MnHg (Pm-3m): theory against experiment

Band gap. Calculations give 0.00 eV with LDA (VWN) and 0.00 eV with WC. In the lab it is 0 eV (metallic, no gap).

Volume. Calculations give 16.01 Å³/atom with LDA. Measurements give 18.38 Å³/atom (diffraction) and 18.21 Å³/atom (diffraction).

Lattice constant a. Calculations give 3.175 Å with LDA. In the lab it is 3.315 Å (CsCl type).